Calculated properties

revPBE+D3 predicts that tetradymite-type Sb2Te2Se (R-3m) has a calculated bandgap energy of 0.00 eV. In the lab, Sb2Te2Se (R-3m) shows a band gap of 0.34 eV (296 K, optical transmission).

HSE06 gives iridarsenite (IrAs2) (P21/c) a calculated bandgap energy of 1.43 eV. Experiment gives it an optical gap of 1.0 eV (300 K, direct, approximate).

r2SCAN0 predicts that orthorhombic Pb3(B3O7)(NO3) (Pnma) (on the r2SCAN structure) has a calculated bandgap energy of 5.50 eV.

HSE06 gives colquiriite-type LiSrAlF6 a calculated bandgap energy of 9.68 eV. As measured, it has an optical gap of 10.4 eV (optical absorption edge).